Simulation summary

Calculations on spinel CdGa2O4 (Fd-3m) with MACE-MPA-0+D3(BJ) (machine-learned potential) yield a volume of 11.6 Å³/atom.
Calculations on CrVO3 (R3c) (+0.5% biaxial strain in the (0001) plane) with PET-OMat-S (machine-learned potential) yield a volume of 10.6 Å³/atom.
With DFT-PBEsol, we obtain for wurtzite InAs a volume of 28.2 Å³/atom. When InAs (F-43m) is measured, the volume is 27.79 Å³/atom (diffraction).
With GFN1-xTB (tight binding), we obtain for Si6CGe5 (P3m1, trigonal) a volume of 20.9 Å³/atom.
With DFT-PBE, we obtain for SiGe (Cc, monoclinic) a volume of 22.1 Å³/atom.
Calculations on WSi3O8 (C2, monoclinic) with DFT-PBE (remark: doubtful: a missing or small moment may come from starting with too little spin, or none) yield a volume of 15.5 Å³/atom.
With PET-OMAD-S (machine-learned potential), we obtain for Pb4S3Se (Pm, monoclinic) (remark: doubtful) a volume of 26.4 Å³/atom.
With LAK, we obtain for RhCuAl6 (P-6m2, hexagonal) (at 2.5 GPa) a volume of 15.1 Å³/atom.
With GFN1-xTB (tight binding), we obtain for Ge7C (P-43m, cubic) a volume of 21.3 Å³/atom.
Calculations on SnSi5 (Imm2, orthorhombic) with GFN1-xTB (tight binding) yield a volume of 23.3 Å³/atom.
With DFT-PBE, we obtain for HfTi3Si4 (Pmmm, orthorhombic) (+3% biaxial strain in the (010) plane) a volume of 15.6 Å³/atom.
With PET-MAD-S 1.6 (machine-learned potential), we obtain for Li4H4SeSO10 (P1, triclinic) (-1% uniaxial strain along [100]) a volume of 10.6 Å³/atom.
Calculations on CsCl-type YRh with PET-OMAD-S (machine-learned potential) yield a volume of 19.3 Å³/atom. When YRh (Pm-3m) is measured, the volume is 19.77 Å³/atom (diffraction).
With GFN1-xTB (tight binding), we obtain for w-InN (-0.75% biaxial strain in the (10-10) plane) a volume of 17.3 Å³/atom. When unstrained InN (P63mc) is measured, the volume is 15.39 Å³/atom (diffraction).
With PET-OMAD-S (machine-learned potential), we obtain for orthorhombic BaF2 (Pnma) a volume of 17.6 Å³/atom. Experimentally, BaF2 (Fm-3m) has a volume of 19.86 Å³/atom (diffraction).
With PET-MAD-S 1.6 (machine-learned potential), we obtain for Ge5C (I-4m2, tetragonal) a volume of 18.8 Å³/atom.
With MACE-MPA-0 (machine-learned potential), we obtain for Li4CuCoO4 (P2/m, monoclinic) (+1% biaxial strain in the (001) plane) a volume of 9.9 Å³/atom.
With DFT-PBEsol, we obtain for GeSiC2 (R3m, rhombohedral) (+1% biaxial strain in the (11-20) plane) a volume of 11.3 Å³/atom.
Calculations on MnPtSb (F-43m) with DFT-PBE yield a volume of 20.3 Å³/atom. As measured, MnPtSb (F-43m) has a volume of 19.81 Å³/atom (diffraction).
With PET-OMAD-S (machine-learned potential), we obtain for Ru2CTe (Pmn2_1, orthorhombic) (+0.8% biaxial strain in the (001) plane) a volume of 15.2 Å³/atom.
With rigid-ion Morse (force field), we obtain for ZrGeTi2O8 (P3, trigonal) (at 8 GPa) a volume of 19.2 Å³/atom.
With PET-OMAD-S+D3(BJ) (machine-learned potential), we obtain for Al2TeSe (R3m, rhombohedral) a volume of 25.9 Å³/atom.
With DFT (LDA), we obtain for Mn4SeTe3 (P4mm) a volume of 23.9 Å³/atom.
Calculations on zinc blende GaSb (F-43m, cubic) with DFT-PBE yield a volume of 30.0 Å³/atom.
With DFT-PBE, we obtain for Ca3Zn6As3BiP2 (P31m, trigonal) a volume of 21.8 Å³/atom.
Calculations on body-centered tetragonal ZnO (+0.5% biaxial strain in the (001) plane) with PW91 yield a volume of 12.7 Å³/atom. In the lab, unstrained ZnO (P63mc) shows a volume of 11.80 Å³/atom (diffraction).
With DFT-PBE, we obtain for GeSc2SeTe3 (Imm2) a volume of 28.1 Å³/atom.
With DFT-PBEsol, we obtain for VNbCP (P-6m2, hexagonal) a volume of 12.1 Å³/atom.
Calculations on GaInY2N4 (P2/m, monoclinic) with MACE-MPA-0 (machine-learned potential) yield a volume of 13.1 Å³/atom.
Calculations on Mo3ReS8 (P-6m2) (-1.5% biaxial strain in the (0001) plane) with PBE+D3(BJ) yield a volume of 16.8 Å³/atom.
With GFN1-xTB (tight binding), we obtain for SnSi2Ge3 (Imm2, orthorhombic) (-1% uniaxial strain along [010]) a volume of 24.3 Å³/atom.
Calculations on Ca2Pb3Ga3 (P-4m2, tetragonal) with DFT-PBEsol yield a volume of 24.2 Å³/atom.